With r²SCAN+rVV10, we obtain for HgCdTe2 (Cmmm) a formation energy from the elements of -0.28 eV per atom.
Calculations on orthorhombic ScSrF5 (No. 63) with r²SCAN+rVV10 yield a formation energy from the elements of -4.22 eV per atom.
With r²SCAN+rVV10, we obtain for orthorhombic Pb2TlSbO4 (No. 25) a formation energy from the elements of -1.23 eV per atom.
With DFT-r2SCAN, we obtain for cubic SiN2 (No. 205) a formation energy from the elements of -0.63 eV per atom.
Calculations on tetragonal Re2TlRbO8 (No. 82) with r²SCANh yield a formation energy from the elements of -1.81 eV per atom.
Calculations on orthorhombic Nb2LiB6H2 (No. 38) (nonmagnetic calculation) with DFT-r2SCAN yield a formation energy from the elements of -0.49 eV per atom.
With DFT-r2SCAN, we obtain for NbCoB (P-62m) a formation energy from the elements of -0.56 eV per atom.
With r²SCAN+U, we obtain for orthorhombic MnLiSbO4 (No. 74) a formation energy from the elements of -1.93 eV per atom.
With r²SCAN+U, we obtain for rhombohedral tricobalt tellurate (Co3TeO6) (No. 146) a formation energy from the elements of -1.29 eV per atom.
Calculations on tetragonal lanthanum oxyfluoride with DFT-PBE yield a formation energy from the elements of -3.76 eV per atom. Experiment gives LaOF (R-3m) a formation enthalpy of -1211 kJ/mol, or -4.184 eV/atom (powder, 298 K, oxide melt drop solution calorimetry).
Calculations on VLi6Cl8 Suzuki phase with DFT-PBE yield a formation energy from the elements of -1.72 eV per atom.
Calculations on orthorhombic Hg3BaS4 (No. 23) with HSEsol yield a formation energy from the elements of -0.80 eV per atom.
With DFT-r2SCAN, we obtain for orthorhombic disodium oxide (Na2O) (No. 62) a formation energy from the elements of -1.27 eV per atom. In experiments on Na2O (Fm-3m), the formation enthalpy is -414.22 kJ/mol (298.15 K).
With r²SCAN+rVV10, we obtain for monoclinic Li2SO4·H2O (No. 4) a formation energy from the elements of -1.78 eV per atom. Experimentally, it has a formation enthalpy of -411.57 kcal/mol for Li2SO4(H2O) (298 K).
Calculations on Ba2SrCl6 (Immm) with DFT-r2SCAN yield a formation energy from the elements of -2.91 eV per atom.
Calculations on CaSiO2(OH)2 (I4cm) with r²SCAN+rVV10 yield a formation energy from the elements of -2.38 eV per atom.
With r²SCAN+rVV10, we obtain for orthorhombic CaNaKCl4 (No. 74) a formation energy from the elements of -2.42 eV per atom.
With DFT-r2SCAN, we obtain for tetragonal EuGeN (No. 129) a formation energy from the elements of -0.81 eV per atom.
Calculations on Rb2LiVCl6 (R-3m) with r²SCAN+U yield a formation energy from the elements of -1.96 eV per atom.
Calculations on LaPt2Sn2 (P4/nmm) with DFT-r2SCAN yield a formation energy from the elements of -0.98 eV per atom.
Calculations on A15 W3Si (Pm-3n) with DFT-PBE yield a formation energy from the elements of -0.05 eV per atom.
Calculations on SrSiN2 (I-42d) with r²SCAN+rVV10 yield a formation energy from the elements of -1.41 eV per atom.
Calculations on cubic ZnAgAs (No. 216) with DFT-HSE06 yield a formation energy from the elements of -0.04 eV per atom.
With DFT-PBE, we obtain for orthorhombic Bi3Nb2Ta (No. 67) a formation energy from the elements of 0.04 eV per atom.
Calculations on tetragonal Nd2SrSe4 (No. 122) with r²SCAN+rVV10 yield a formation energy from the elements of -2.28 eV per atom.
Calculations on PtIBr (Cm) with r²SCAN+rVV10 yield a formation energy from the elements of -0.16 eV per atom.
With r²SCAN+rVV10, we obtain for monoclinic Au2TlRbI4 (No. 10) a formation energy from the elements of -0.58 eV per atom.
Calculations on SbNOF6 (R3) with DFT-r2SCAN yield a formation energy from the elements of -1.86 eV per atom.
With PBE0, we obtain for rhombohedral zinc hexafluorostannate (ZnSnF6) (No. 148) a formation energy from the elements of -2.58 eV per atom.
With r²SCAN+rVV10, we obtain for tetragonal WTl2F6 (No. 139) a formation energy from the elements of -2.34 eV per atom.
Calculations on cubic Cu4La3SrO12 (No. 204) with DFT-r2SCAN yield a formation energy from the elements of -2.10 eV per atom.
With DFT-r2SCAN, we obtain for triclinic TlICl4 (No. 2) a formation energy from the elements of -0.63 eV per atom.